DFT results

[B3LYP] wurtzite lithium fluoride: calculated smallest direct gap = 10.36 eV [measured: LiF (NaCl structure, Fm-3m): band gap = 13.6 eV]
[DFT-PBE] TaNbO5 [Pm], +1% (001) biaxial strain: calculated smallest direct gap = 2.211 eV
[DFT-PBE] GaBP2 [R3m], +0.8% (0001) biaxial strain: calculated smallest direct gap = 1.090 eV
[rSCAN] Ge2SbScTe5 [P3m1], using the Ge2SbGaTe5 cell parameters: calculated smallest direct gap = 0.237 eV
[hybrid DFT (HSE06)] Sn2ZrTiO6 [P4/mmm], using the Pb2ZrTiO6 cell parameters: calculated smallest direct gap = 2.503 eV
[HSEsol] zinc-blende SiGe [F-43m], +1.2% biaxial strain in the (110) plane: calculated smallest direct gap = 2.224 eV
[GW (G0W0 from PBEsol)] CSi3O8 [C2/m]: calculated smallest direct gap = 5.127 eV
[hybrid DFT (HSE06)] In3Ga2PAs4 [Imm2], [001]–[010] shear strain: +6.75%: calculated smallest direct gap = 0.382 eV
[HSE06@PBE] LaH2F [P6/mmm], -1% uniaxial strain along [11-20]: calculated smallest direct gap = 3.255 eV
[B3LYP] Ba4OBr6 [P63mc], -2.25% uniaxial strain along [0001]: calculated smallest direct gap = 5.953 eV
[mBJ] ordered Mg0.2Hg0.8S [I-4m2]: calculated smallest direct gap = 1.154 eV
[DFT-PBEsol] Hf2GeO6 [Immm], using the Hf2ZrO6 cell parameters: calculated smallest direct gap = 0.752 eV
[DFT-PBE] Li2AgSb [Cmcm], +2.4% biaxial strain in the (001) plane, other dimensions held: calculated smallest direct gap = 0.302 eV
[DFT (r2SCAN)] NaAuBr2 [R-3m], pressure: 1 GPa: calculated smallest direct gap = 1.475 eV
[DFT-PBEsol] SnGeSi2O8 [C2], -1.5% (001) biaxial strain: calculated smallest direct gap = 3.259 eV
[HSE06@PBE] HfGeZr2O8 [P1], under uniaxial strain of +1.5% in the [100] direction, other dimensions fixed: calculated smallest direct gap = 5.739 eV
[hybrid DFT (HSE06)] 3C-silicon carbide [F-43m], -1% (111) biaxial strain: calculated smallest direct gap = 5.774 eV [measured: unstrained SiC (3C, F-43m): smallest direct gap = 6.0 eV (298 K)]
[DFT-PBEsol] CsScHf2O6 [P4/mmm], using the CsYHf2O6 cell parameters: calculated smallest direct gap = 2.022 eV
[HSE06@PBE] ordered Hf0.5Zr0.5O2 [Cmmm], [100]–[010] shear strain: +6.75%: calculated smallest direct gap = 5.561 eV
[GLLB-SC] SrHfO3 (strontium hafnate) [Imma], uniaxially strained by +1% along [100]: calculated smallest direct gap = 7.234 eV [measured: SrHfO3 (Pnma): band gap = 6.1 eV (film, spectroscopic ellipsometry)]
[HSE06@PBE] TlI (thallous iodide), freestanding sheet: calculated smallest direct gap = 3.344 eV
[HSE06@PBE] ordered Si0.5Ge2.5N4 [Pm], -2% (010) biaxial strain: calculated smallest direct gap = 4.408 eV
[DFT (r2SCAN)] ZnTe [F-43m]: calculated smallest direct gap = 1.797 eV [measured: band gap = 2.26 eV (bulk)]
[WC] Pb2HfZrO6 [P4/mmm], using the Ba2HfZrO6 cell parameters: calculated smallest direct gap = 2.229 eV
[PBE0@PBE] Rb2GeS3 [C2/m], +0.5% (100) biaxial strain: calculated smallest direct gap = 4.113 eV
[DFT (LDA)] Mg2TiSiO6 [R3]: calculated smallest direct gap = 3.557 eV
[GW (G0W0 from PBE)] Zr2Fe2AsI [R3m], [1-100]–[0001] shear strain: +3.6%: calculated smallest direct gap = 0.231 eV
[DFT-PBE] HfSi2O6 [C222], [100]–[010] shear strain: +5.4%: calculated smallest direct gap = 5.309 eV
[HSEsol] BHfN2Cl [I-4m2]: calculated smallest direct gap = 4.412 eV
[DFT (LDA)] Al5GaAs4Sb2 [P1], +2% (100) biaxial strain: calculated smallest direct gap = 0.658 eV
[DFT-PBE] Ca2ZrTiO6 [I4/m], using the Sr2ZrTiO6 cell parameters: calculated smallest direct gap = 2.713 eV
[PBE0@PBE] GeSiN2O [Cc], +0.5% (100) biaxial strain: calculated smallest direct gap = 5.894 eV